Calculated properties

Compound & Symmetry & Theory & Remark & Result & expt. \\
\hline
orthorhombic Co₂O₃ & Pbcn, no. 60 & DFT-HSE06 & - & computed minimum direct band gap 3.58 eV & - \\
monoclinic Li₃SmI₆ & C2/m, no. 12 & DFT-HSE06 & 4f levels left out & computed minimum direct band gap 3.95 eV & - \\
triclinic Cs₂CuVTe₃S & P1̄, no. 2 & DFT-HSE06 & - & computed minimum direct band gap 1.56 eV; computed band gap in the presence of spin-orbit coupling 1.49 eV & - \\
tetragonal La₃BiThO₄Te & P4mm, no. 99 & DFT-HSE06 & - & computed minimum direct band gap 1.04 eV; ρ_calc 7.89 g/cc; energy above the convex hull of competing phases 52 meV atom⁻¹ & - \\
Ge2TeI2 & R-3m & HSE06+D3 & - & computed minimum direct band gap 1.52 eV; ρ_calc 5.75 g/cc; energy above the convex hull of competing phases 27 meV atom⁻¹ & - \\
monoclinic Ti₃O₅ & Cc, no. 9 & r²SCAN+U & - & computed minimum direct band gap 0.85 eV & Ti3O5 (C2/m): band gap 0.14 eV \\
CaCuSF & P4/nmm & DFT-HSE06 & - & computed minimum direct band gap 2.91 eV & - \\
cubic Ba₂PtTe & Fm3̄m, no. 225 & DFT-HSE06 & - & computed minimum direct band gap 1.55 eV & - \\
MoO3 & P63/mcm & r²SCAN+U & - & computed minimum direct band gap 1.43 eV & MoO3 (orthorhombic alpha-MoO3, Pnma): smallest direct gap 3.2 eV (nanostructure, diffuse reflectance spectroscopy) \\
triclinic Mg₂TiTaO₆ & P1, no. 1 & r²SCAN+U & - & computed minimum direct band gap 1.60 eV & - \\
rhombohedral NiVO₃ & R3c, no. 161 & DFT-r2SCAN & - & computed minimum direct band gap 0.45 eV & - \\
LiLaGaNbN4 & P31 & DFT-HSE06 & - & computed minimum direct band gap 3.75 eV; computed band gap in the presence of spin-orbit coupling 3.49 eV & - \\
n = 2 Ruddlesden–Popper Sr₃Ti₂O₇ & - & DFT-HSE06 & - & computed minimum direct band gap 3.73 eV; computed band gap in the presence of spin-orbit coupling 3.44 eV & band gap 3.14 eV (powder, UV-visible diffuse reflectance) \\
tetragonal ordered Mg₀.₇₅Hg₀.₂₅Te & I4̄2m, no. 121 & DFT-HSE06 & - & computed minimum direct band gap 2.30 eV & - \\
rhombohedral IOCl & R3̄, no. 148 & HSE06+D3 & - & computed minimum direct band gap 3.03 eV; ρ_calc 3.87 g/cc; energy above the convex hull of competing phases 99 meV atom⁻¹ & - \\
monoclinic BaAl₂Sb₄ & C2/m, no. 12 & DFT-HSE06 & - & computed minimum direct band gap 0.57 eV & - \\